Computed values

At the PET-OMat-S (machine-learned potential) level, MnFePt6 (Fm-3m) (remark: without LO-TO splitting) shows a highest-frequency Γ mode without LO–TO splitting of 205 cm⁻¹.

At the rev-vdW-DF2 level, hexagonal MoAsI (P-6m2) (pressurized to 1.5 GPa) shows a density of states N(E) averaged over approximately EF ± 0.2 eV of 0.888 states/eV per atom.

At the DFT-PBE level, tetragonal MgZnO2 (P-4m2) (sheared by +3% between the [100] and [001] axes) (remark: without LO-TO splitting) shows a highest-frequency Γ mode without LO–TO splitting of 520 cm⁻¹.

According to RPBE, tetragonal Mg2ZnCdO4 (P-4m2) (under uniaxial strain of -1% in the [110] direction) has a mh* (harmonic average over directions) of 0.733 m₀, a strain energy per atom of 0.225 meV atom⁻¹ and a uniaxial stress (tension positive) of -0.520 GPa.

At the DFT-PBE level, a 2D form of HfSn2Te3S2Se (strained +0.5% along both in-plane axes) shows a calculated band gap of 0.0 eV.

At the DFT-PBEsol level, orthorhombic SrHg (Cmcm) (in the unit cell of SrPb) shows a mean nearest-neighbor separation of 3.203 Å and an average of the 9 shortest interatomic distances from the Hg site of 3.422 Å.

According to HSE06@PBE, GeSi7C8 (P3m1) (-1.5% uniaxial strain along [0001]) has a calculated smallest direct gap of 4.325 eV.

According to MACE-MPA-0 (machine-learned potential), orthorhombic Mn4GaAlB4 (Cmmm) (+2% isotropic strain within the (010) plane) has a strain energy per atom of 8.144 meV atom⁻¹ and a mean in-plane stress σ∥ (positive = tensile) of 6.978 GPa.

According to DFT-PBE, a sheet of TiSeTe (on the lattice of HfSeTe) (remark: doubtful) has a work function φ of 4.9 eV.

At the PET-MAD-S 1.6 (machine-learned potential) level, rhombohedral LuYAl2O6 (R32) (+0.5% isotropic strain within the (10-10) plane) (remark: doubtful: the cells may differ in a second way, such as a distortion that only some of them made, so their differences needn't come from the stated change) shows an average volume per atom of 10 Å3/atom.

At the MACE-MPA-0 (machine-learned potential) level, NaLaPb2O6 (I-42m) shows a ΔEf of -1.7 eV/atom.

At the DFT-r2SCAN level, Nb2GeSn (P-6m2) shows an average volume per atom of 26 Å3/atom.

As measured, InN (P63mc) has a Knoop hardness of 1140 kgf/mm² (wurtzite) and a Debye temperature of 660 K (298 K). As measured, InN (P63mc) has a C44 of 55 GPa (film, grazing-incidence inelastic x-ray scattering). According to GFN1-xTB (tight binding), wurtzite InN (P63mc) has a C44 of 22.84 GPa, a ν (Hill average) of 0.335, a Vickers hardness predicted by an empirical model of 4.311 GPa, a polycrystalline longitudinal sound velocity of 4.325 km/s, a vt (polycrystal) of 2.156 km/s and a θD from elastic constants of 277.9 K.

According to DFT-PBEsol, tetragonal Sc2AlGaP4 (P4/mmm) has a density of states N(E) averaged over approximately EF ± 0.2 eV of 0.273 states/eV per atom.

According to DFT-PBEsol, monoclinic Co4HfZrSi4 (C2/m) (uniaxial [100] strain of -3%, laterally clamped) has a mean nearest-neighbor separation of 2.319 Å, a minimum first-shell distance around Co of 2.191 Å and a longest Co–X distance (X = first-shell neighbor) of 2.211 Å.

At the DFT-PBE level, orthorhombic Ga3AsSb2 (Imm2) shows a ΔEf of -0.2 eV/atom.